CuMn2InSe4 (I-42m): calculated and measured properties

### Lattice constant a
| source | value | notes |
|---|---|---|
| lab | 5.811 Å | powder X-ray diffraction |
| PBEsol | 5.709 Å | calculated |

### Lattice constant c
| source | value | notes |
|---|---|---|
| lab | 11.574 Å | powder X-ray diffraction |
| PBEsol | 11.52 Å | calculated |